Simulation summary

[PBEsol] Ti2Ge [I4/mcm, no. 140]: energy of formation = -0.63 eV/atom
[TM] MgAlInS4 [P222]: energy of formation = -1.05 eV/atom
[PET-OMat-S (machine-learned potential)] Ag2Au [I4/mmm]: energy of formation = -0.05 eV/atom
[LDA] In4P3Sb [R3m, no. 160]: energy of formation = -0.15 eV/atom
[LDA] LiCaIrH6 [F-43m]: energy of formation = -0.72 eV/atom
[HSE06] Pb2ZnS3 [C2/m, no. 12]: energy of formation = -0.54 eV/atom
[PBEsol] LiYRhAs [F-43m]: energy of formation = -0.81 eV/atom
[SevenNet-l3i5 (machine-learned potential)] Pb3SrO4 [Pm-3m, no. 221]: energy of formation = -1.39 eV/atom
[SCAN] HfSe [P63/mmc, no. 194] (remark: doubtful: it includes the strain energy of another functional's geometry): energy of formation = -1.15 eV/atom
[PET-MAD-S 1.6 (machine-learned potential)] NbVC [P4/nmm, no. 129]: energy of formation = -0.58 eV/atom
[LDA] MgGa2 [P-62m, no. 189]: energy of formation = -0.06 eV/atom; vs experiment: MgGa2 (phase not stated): formation enthalpy -34.2 kJ/mol (referred to solid Mg and solid Ga)
[TPSS] MgHg2ZnTe4 [P-4m2, no. 115] (remark: doubtful: it includes the strain energy of another functional's geometry): energy of formation = -0.38 eV/atom
[PBEsol] Ta3NbPd8 [C2/m, no. 12]: energy of formation = -0.48 eV/atom
[rVV10] VS2IBr [P-1, no. 2]: energy of formation = -0.82 eV/atom
[PBEsol] Pd2AgB [R3m]: energy of formation = -0.16 eV/atom
[r2SCAN] Al3GaO4 [C2, no. 5]: energy of formation = -2.36 eV/atom
[r2SCAN] Co6ZnGaSn4 [P6/mmm, no. 191] (remark: doubtful): energy of formation = 0.03 eV/atom
[SCAN] CaCuGeH [P4/nmm, no. 129] (remark: doubtful: it includes the strain energy of another functional's geometry): energy of formation = -0.46 eV/atom
[r2SCAN+rVV10] WPdNi2 [I-4m2, no. 119]: energy of formation = 0.01 eV/atom
[r2SCAN] Ti3Ru [Pm-3n, no. 223]: energy of formation = -0.28 eV/atom
[PBEsol] Ta2CoNi3 [R-3m, no. 166]: energy of formation = -0.27 eV/atom
[MACE-MPA-0 (machine-learned potential)] Cd3BiClI2 [Pm] (remark: doubtful: it relaxed to a cell whose proportions differ from the given one's by over 8%): energy of formation = -0.56 eV/atom
[HSE06] Mo2Nb2CN3 [Pmm2, no. 25] (remark: doubtful: it includes the strain energy of another functional's geometry): energy of formation = -0.80 eV/atom
[PBEsol] VSiO2 [R-3m, no. 166]: energy of formation = -1.81 eV/atom
[PET-OMAD-S (machine-learned potential)] YZn2Al3 [P6/mmm, no. 191]: energy of formation = -0.28 eV/atom
[PBEsol] RePt3 [I4/mmm]: energy of formation = -0.07 eV/atom
[PBEsol+D3] Na2CdSiSe2Te2 [C2, no. 5] (remark: doubtful: it includes the strain energy of another functional's geometry): energy of formation = -0.59 eV/atom
[TM] MgZnC4N4S4 [I-4, no. 82] (remark: doubtful: it relaxed to a cell whose proportions differ from the given one's by over 8%): energy of formation = -0.14 eV/atom
[r2SCAN] ZnWO4 (zinc tungstate) [I41/a, no. 88]: energy of formation = -2.02 eV/atom; vs experiment: ZnWO4 (P2/c): formation enthalpy -1231 kJ/mol (298 K, Kubaschewski's thermochemical tables)
[PBEsol] Y2Se3 (yttrium(III) selenide) [C2/c, no. 15]: energy of formation = -1.88 eV/atom
[LDA] Y6Al2N [Fm-3m, no. 225] (remark: doubtful: it includes the strain energy of another functional's geometry): energy of formation = -0.66 eV/atom
[PET-OMAD-S (machine-learned potential)] TiRuGe [P63/mmc, no. 194]: energy of formation = -0.55 eV/atom